Formula & Space group & Method & Bulk modulus B [GPa] & expt. \\
\hline
CaHg3O2 & C2/m & DFT-r2SCAN & 49 & - \\
TaNb2O6 & P-421m & DFT-r2SCAN & 244 & - \\
Tb2Sc2SnSiO & C2/m & DFT-r2SCAN & 93 & - \\
GaReO5 & P212121 & DFT-r2SCAN & 8 & - \\
Hf18Si19 & Pmmn & DFT-r2SCAN & 158 & - \\
LaAl2N3 & Cmc21 & DFT-PBEsol & 154 & - \\
Ga5As3S3 & Pna21 & r2SCAN+rVV10 & 52 & - \\
LiIr3O6 & Pnnm & DFT-r2SCAN & 253 & - \\
W7Tc5Zn2Si22 & Cmmm & DFT-r2SCAN & 228 & - \\
Sr2Fe3CuAs4 & P42/mcm & DFT-r2SCAN & 63 & - \\
LiCo2Ni2 & P-3m1 & DFT-r2SCAN & 137 & - \\
Y4Rh3O4(OH)2Se2S2 & P-3m1 & r2SCAN+D4 & 100 & - \\
Lu2Ti2N3 & R-3m & DFT-r2SCAN & 187 & - \\
ZrSn3O8 & P-421m & DFT-r2SCAN & 207 & - \\
AgAu2TaTe4 & P3m1 & r2SCAN+rVV10 & 70 & - \\
V4MoC4 & P21/c & DFT-r2SCAN & 240 & - \\
Ti13Ta2NbN16 & P4/mmm & DFT-r2SCAN & 304 & - \\
LaZn3As3 & R-3 & DFT-r2SCAN & 63 & - \\
Li2CuI3 & Cmc21 & DFT-r2SCAN & 21 & - \\
YBe2F7 & Pa-3 & DFT-PBEsol & 64 & - \\
ScCoSi & Pnma & DFT-r2SCAN & 127 & - \\
Li20Al4H7F25 & R3 & DFT-r2SCAN & 52 & - \\
NaCa2ScSb2N6 & C2/m & r2SCAN+rVV10 & 150 & - \\
As2O3 & P21 & r2SCAN+rVV10 & 20 & As2O3 (P21/c): bulk modulus 21 GPa (synchrotron powder diffraction in helium to 30 GPa) \\
RbCu3Se2 & P-3m1 & DFT-r2SCAN & 19 & - \\
NbNF & P4/mmm & r2SCAN+rVV10 & 241 & - \\
NbAs & Pmmn & DFT-r2SCAN & 171 & NbAs (tetragonal, I41md): bulk modulus 180 GPa (high-pressure XRD) \\
AgAlSiSe4 & I-4 & r2SCAN+rVV10 & 39 & - \\
LiSrYMg3N4 & P3m1 & DFT-r2SCAN & 115 & - \\
Hf5NbC6 & P-3m1 & DFT-r2SCAN & 257 & - \\
MgAl2GeN4 & I-42m & DFT-r2SCAN & 189 & - \\
La2Y2O4TeF2 & I4/mmm & DFT-r2SCAN & 97 & - \\